First-principles data

MoCoNi$_2$Si$_5$ (Imm2, no. 44), (1 0 0) facet, 7.6 Å thick layer by MS1 (remark: doubtful: it includes the strain energy of another functional's geometry) → E$_{surf}$ 1.64 J/m^2
Sr$_4$HfCoO$_8$ (Cmmm, no. 65), neutral Sr-site vacancy (V$_{\mathrm{Sr}}$) (site 2 of 2), 28-atom supercell by r2SCAN → avg. 1NN radial relaxation around the defect (+ outward, − inward) 0.119 angstrom, maximum host-atom displacement 0.253 angstrom
MgPdAu$_6$ (Fmmm, no. 69), (1 1 0) facet, 11.7 Å thick layer by MGGAC → DOS near E$_F$ (about ±0.2 eV) 0.326 states/eV per atom
Ni$_5$Al$_2$Ge (C2/m, no. 12), Cu at the Al position (Cu$_{\mathrm{Al}}$), 1 of 8 replaced by PBEsol → substitution energy 0.71 eV
SrMgAu$_2$Ge$_2$ (P$\bar{3}$m1, no. 164), (11$\bar{2}$0) facet, 4.4 Å thick layer by r²SCAN+SOC → E$_{vac}$ − E$_F$ 3.97 eV
La$_3$N$_2$S (P$\bar{3}$m1, no. 164), neutral S-site vacancy (V$_{\mathrm{S}}$), pure-element reservoirs, 24-atom supercell by r2SCAN → defect formation enthalpy ΔH$_f$ 5.11 eV
FrMnBr3 (P63/mmc) by r2SCAN (remark: not the ground state) → maximum local spin moment 4.602 μB
Sc$_4$HfNi$_5$ (P4/mmm, no. 123) by PBEsol → volume 15.4 Å^3/atom
Ca$_6$SiGeO$_2$ (Fm$\bar{3}$m, no. 225) by r2SCAN → E$_{form}$ -1.69 eV atom⁻¹
Ni$_6$In$_2$N (Fm$\bar{3}$m, no. 225) by PBEsol → DOS near E$_F$ (about ±0.2 eV) 0.659 states/eV per atom, Hill shear modulus 59.32 GPa, Young's modulus (Voigt–Reuss–Hill average) 160.5 GPa, C$_{11}$ 235.6 GPa, C$_{12}$ 154.8 GPa, C$_{44}$ 76.76 GPa
NbW7 (R-3m), neutral Nb vacancy, 32-atom cell by HISS → DOS near E$_F$ (about ±0.4 eV) 0.344 states/eV per atom
La5As4S (Fmmm) by HSE06 → DOS near E$_F$ (about ±0.4 eV) 0.196 states/eV per atom
Ga3Al2N2P3 (Cm) by HISS → calculated max. energy gap near E$_F$ 1.271 eV, calculated energy gap between occupied and unoccupied states 1.271 eV
Nb4Pt (Fmmm) by SevenNet-l3i5 (machine-learned potential) → K$_0$ 187 GPa
Rh$_2$CoAl$_4$ (P4/mmm, no. 123) by AM05 → DOS near E$_F$ (about ±0.4 eV) 0.469 states/eV per atom
YbPt2B (P6222), (11-20) surface, 8.9 Å film by r2SCAN → mean nearest-neighbour distance 2.245 angstrom, separation of the film's two opposite outermost atomic planes 8.199 angstrom, min. internuclear distance 1.939 angstrom
Li$_5$IrO$_4$ (C2/m, no. 12) by PBEsol → unit-cell edge length a 4.726 angstrom, lattice constant b 9.211 angstrom, unit cell dimension c 4.739 angstrom
Ta$_3$Ti$_2$VC$_6$ (P$\bar{1}$, no. 2), Nb at the Ta position (Nb$_{\mathrm{Ta}}$) (site 2 of 2), 1 of 6 replaced by r2SCAN → DOS near E$_F$ (about ±0.4 eV) 0.341 states/eV per atom
NbPt$_4$Pd$_2$ (C2/m, no. 12), (1 0 0) facet, 8.7 Å thick layer by HSE06 → E$_{vac}$ − E$_F$ 4.88 eV
Ag$_3$Te (P6$_3$/mmc, no. 194), (10$\bar{1}$0) facet, 10.7 Å thick layer by HSE06 → electron affinity χ 4.40 eV
Ti$_6$WIr$_5$ (Cmmm, no. 65), neutral Ir-site vacancy (V$_{\mathrm{Ir}}$) (site 3 of 3), 36-atom supercell by r2SCAN → maximum host-atom displacement 0.081 angstrom
Ga6Te5Se, sheet by HISS (remark: doubtful) → electron affinity χ 3.30 eV
lithium oxide (Li$_2$O) (P4$_2$/mnm, no. 136), (0 0 1) facet, 12.2 Å thick layer by LDA → calculated E$_g$ 3.17 eV [experimental value: bulk Li2O (Fm-3m): optical gap = 6.6 eV (optical absorption)]
TiAl2 (Pmmn), (100) surface, 4.6 Å film by TM → DOS near E$_F$ (about ±0.2 eV) 1.126 states/eV per atom